Compound, Space group, Case, Theory, Remark, Result, experiment
monoclinic Ga2Nb3Br9, "C2/m, monoclinic", -, HSE, -, calculated energy gap 1.33 eV, -
NaInSi2O6 clinopyroxene, -, -, HSE, without LO-TO splitting, ω_max(Γ) 1049 cm^-1, -
ThFe2B6, Immm, -, "PBEsol, quasi-harmonic to first order", -, average linear thermal expansion coefficient at 300 K (PBEsol) 5.9 10⁻⁶/K; PBEsol mean coefficient of linear thermal expansion (CLTE) between 300 and 1000 K 7.7 10⁻⁶/K; thermodynamic Gruneisen parameter γth from PBEsol at T = 300 K 1.48; PBEsol thermal pressure coefficient at 300 K 4.51 MPa/K, -
tetragonal BaZnAsP, "P4/nmm, tetragonal", -, r²SCAN+rVV10, -, planar-surface αs 54 %; plasmonic quality factor −ε1/ε2 at 633 nm 0.00; reflectivity at 633 nm 24 %, -
ZrTe2Se, P21/m, -, r²SCAN+D4, -, enthalpy of formation -0.97 eV/atom, -
cubic Cu3S2, "Pn-3m, cubic", -, r²SCAN, -, enthalpy of formation -0.19 eV/atom, -
MgWN2, P63/mmc, temperature: 300, Boltzmann equation in r²SCAN, -, orientation-averaged phonon thermal conductivity at 300 K from r²SCAN Boltzmann transport calculations 78.07 W m⁻¹ K⁻¹; ratio of coherence conductivity κc to total lattice thermal conductivity κL at 300 K (BTE with the r2SCAN functional) 0.0 %, -
SbP, Fm-3m, -, r²SCAN, -, calculated energy gap 0.00 eV, -
tetragonal mercury diiodide (HgI2), "I-42d, tetragonal", -, r²SCAN+rVV10, -, total magnetic moment per atom 0.00 μB per atom, -
monoclinic K2TlSbS3, "Cm, monoclinic", -, HSE, -, calculated energy gap 2.81 eV, -
monoclinic Na3LuTiO5, "C2, monoclinic", -, "HSE06, of the electrons alone, at long wavelengths", -, Δn 0.215; index of refraction (n) 1.850, -
BeS2, I-42d, -, r²SCAN, -, enthalpy of formation -0.59 eV/atom, -
α-trigermanium tetranitride, -, -, r²SCAN, -, total magnetic moment per atom 0.00 μB per atom, -
orthorhombic Sr2SnS3F2, "Pnma, orthorhombic", -, r²SCAN, -, cell volume per atom 21.0 Å3/atom, volume 20.79 Å³/atom (diffraction)
cotunnite-type strontium dichloride, -, "gap: HSE06, wavelength: 589, thickness: 500", "r²SCAN+rVV10 with independent particles and HSE06's gap, at 589 nm", -, refractive index at 589 nm (for photon energies below the direct gap) 1.79; birefringence at 589 nm (if below the direct band gap) 0.007, -
orthorhombic CsGa3Ge3Te2, "Amm2, orthorhombic", -, r²SCAN, -, enthalpy of formation -0.30 eV/atom, -